Simulation summary

## V2C in P-3m1, He interstitial defect
DFT (r2SCAN) results
binding energy of one added He atom: -3.44 eV
volume that one added He atom takes up: 4.7 Å³
change of the cell's net moment with one He atom added: 0.00 μB

## LaAl2 in I41/amd
DFT (r2SCAN) results
shear modulus: 38 GPa
Young's modulus: 94 GPa

## Y2MgCu2 in P4/mbm
DFT (r2SCAN) results
bulk modulus: 65 GPa

## Te2SO7(010) slab in Pmn21
r2SCAN+D4 results
ionization potential: 8.56 eV

## orthorhombic LaRhO3
DFT (r2SCAN) results
formation energy: -2.39 eV per atom

## NaLi2BO3 in Pmmn
DFT (r2SCAN) results
formation energy: -2.31 eV per atom

## MgMnTa4O12(010) slab in Cmmm
DFT (r2SCAN) results
ionization potential: 6.10 eV

## InSe in R-3m
hybrid DFT (HSE06) results
calculated least direct gap: 1.11 eV
calculated band gap with spin-orbit coupling: 1.08 eV
experiment: InSe (phase not stated): band gap 1.3 eV (298 K, direct, bulk); InSe (rhombohedral, R3m): smallest direct gap 1.35 eV

## BaCo2Si2 in P21/c
DFT (r2SCAN) results
spin polarisation of the current, negative for the minority spin: 0.00 %
lowest plasma frequency of any direction: 1.40 eV
highest plasma frequency of any direction: 2.78 eV
resistivity times mean free path: 31.9 10⁻¹⁶ Ω m²
resistivity times mean free path, along the best axis: 17.3 10⁻¹⁶ Ω m²
resistivity times mean free path, along the worst axis: 63.0 10⁻¹⁶ Ω m²

## CuMgInTe3 in Cm, (11-2) surface
r2SCAN+rVV10 results
surface energy: 0.52 J/m²

## V2O5 in P42/m
r2SCAN+U+rVV10 results
density: 3.89 g/cm³
energy above competing phases: 60 meV/atom
experiment: V2O5 (Pmmn): density 3.36 g/cm³ (293 K)

## BiMg2AlMo6O24 in Pc
hybrid DFT (HSE06) results
calculated least direct gap: 3.06 eV

## ThAl2Ge2(01-11) slab in P-3m1, slab: large
DFT (r2SCAN) results
adsorption energy of H by r2SCAN: -0.25 eV
adsorption energy of N by r2SCAN: -0.76 eV
adsorption energy of H less that of N by r2SCAN: 0.51 eV

## LiCa2Mg12Ni4AlO20(010) slab in Cm
r2SCAN+U+rVV10 results
remark: from the mean of two faces 0.8 eV apart
semilocal electron affinity: 1.33 eV
semilocal ionisation energy: 4.91 eV

## CaLaAlGeN4 in I-4
PBEsol ΔSCF, scaled to measurement results
estimated energy of Ce³⁺'s lowest 4f-5d absorption: 2.62 eV

## BeZnSi2As4 in P-42c
hybrid DFT (HSE06) results
calculated band gap: 1.28 eV

## MnNb2O3 in P4/mmm
DFT (PBEsol) results
largest atomic moment: 2.64 μB
magnetisation: 0.00 T
size of the spin polarisation at Fermi level: 0.00 %
lead of parallel spins over the best other order: -45 meV per magnetic atom

## CaPdCu4 in F-43m, (111) surface
DFT (r2SCAN) results
surface energy: 1.27 J/m²

## ScSiSe3 in R-3
DD-r2SCANH with spin-orbit coupling results
calculated band gap: 2.26 eV

## Ba4Mn4CrO4(SO4)7 in P3
r2SCAN+U results
remark: the magnetic order is undecided
largest atomic moment: 4.30 μB
magnetisation: 0.00 T
lead of parallel spins over the best other order: -1 meV per magnetic atom

## ScWOs in Imma
DFT (r2SCAN) results
bulk modulus: 222 GPa

## BaY2Hf4Te12 in C2/m
DFT (r2SCAN) results
calculated band gap: 0.67 eV

## In5Zr8N11 in R-3m
DFT (r2SCAN) results
formation energy: -1.35 eV per atom

## CaMoO4 in I41/amd
DFT (r2SCAN) results
volume: 14.9 Å³ per atom
experiment: CaMoO4 (I41/a): volume 12.99 Å³/atom (298 K, diffraction)

## CaWN2 in P21/m, (10-1) surface
DFT (r2SCAN) results
work function: 2.52 eV

## Pb5Ga6O14(110) slab in Cmc21, slab: large
the study of adsorption in HSE06+D4 (starting from r2SCAN's structures) results
adsorption energy of OH by HSE06+D4: 0.32 eV

## CaPbMgTe3 in P3m1
DFT (r2SCAN) results
net magnetic moment: 0.00 μB per atom

## SrCaSe2 in R-3m
hybrid DFT (HSE06) results
calculated least direct gap: 3.82 eV
calculated band gap with spin-orbit coupling: 2.85 eV

## AlSi2C2N in P3m1
DFT (r2SCAN) results
shear modulus: 171 GPa
Young's modulus: 407 GPa

## Ni3SbAs in Amm2
DFT (r2SCAN) results
formation energy: -0.18 eV per atom

## tetragonal BiOBr(001) slab in P4/nmm
r2SCAN+rVV10 results
surface energy: 0.16 J/m²

## LiCaAs in P4/nmm
r2SCAN+rVV10 results
net magnetic moment: 0.00 μB per atom